First-principles data

1. tantalum ditelluride (TaTe2), isolated sheet: DFT (PBE) lowest zone-center optical phonon frequency (negative if imaginary) 93.50 cm^-1
2. rock-salt InN (Fm-3m), on the lattice of HfN: DFT (PBEsol) polycrystalline transverse sound velocity 3.822 km/s, elastic-constant Debye temperature T_D 562.9 K [lab value: unstrained InN (P63mc): Debye temperature 660 K (298 K)]
3. wurtzite lithium chloride, +1.5% [0001]/[11-20] shear strain: DFT (PBEsol) strain energy per atom 0.119 meV per atom, shear stress 0.123 GPa
4. tetragonal Co4NiAl5 (P4/m): DFT (PBE) D(E) averaged from about 0.2 eV below to about 0.2 eV above E_F 0.551 states/eV per atom, spin polarization ratio near the Fermi energy 28.77 %, largest local magnetic moment (spin contribution) 0.274 μB
5. Nb2VMn8Al (P3m1): DFT (PBE) cell volume per atom 12.6 Å³/atom
6. monoclinic CdMnSe2 (Cm), +2.25% strain along the [001] axis, no transverse cell relaxation: DFT (PBEsol) net magnetic moment μ 0.00 Bohr magnetons per atom
7. trigonal GeSi14C (P3m1), +0.8% uniaxial deformation along [11-20]: GFN1-xTB (tight binding) (remark: doubtful: the cells may differ in a second way, such as a distortion that only some of them made, so their differences needn't come from the stated change) strain energy per atom -0.280 meV per atom, uniaxial stress (tension positive) 0.498 GPa
8. trigonal HfZr3Nb2N6 (P3m1): PET-OMat-S (machine-learned potential) cell volume per atom 11.7 Å³/atom
9. cubic CdMnFe4O8 (F-43m): PBE+U largest local magnetic moment (spin contribution) 4.510 μB
10. orthorhombic zirconium titanate (ZrTiO4) (Cmmm), +3% strain along the [001] axis, no transverse cell relaxation: MACE-MPA-0 (machine-learned potential) strain energy per atom 12.77 meV per atom, uniaxial stress (tension positive) 11.11 GPa
11. triclinic MgCdHg3ZnTe6 (P1), +3.6% strain along the [010] axis, no transverse cell relaxation: r2SCAN meta-GGA strain energy per atom 7.858 meV per atom, uniaxial stress (tension positive) 2.077 GPa
12. orthorhombic HfZrNb2N4 (Pmmm), under biaxial strain of +1.5% in the (100) plane: DFT (PBE) D(E) averaged from about 0.2 eV below to about 0.2 eV above E_F 0.459 states/eV per atom, strain energy per atom 6.187 meV per atom, mean biaxial stress (tension positive) 6.285 GPa
13. Sc2Te3 (R-3m): PBE+D3(BJ) cell volume per atom 28.4 Å³/atom [lab value: Sc2Te3 (Fddd): volume 29.41 Å³/atom (298 K, diffraction)]
14. 6H-SiC (P63mc), started as P63mc: GFN1-xTB (tight binding) calculated direct gap E_g,dir 2.961 eV [lab value: SiC (cubic, F-43m): smallest direct gap 6.0 eV (300 K)]
15. Ba2AgSb (Fm-3m), -0.5% biaxial strain in the (110) plane: PBE+D3(BJ) calculated direct gap E_g,dir 0.535 eV
16. trigonal Mo2Ta2CN3 (P3m1): MACE-MPA-0 (machine-learned potential) ΔE_f -0.55 eV/atom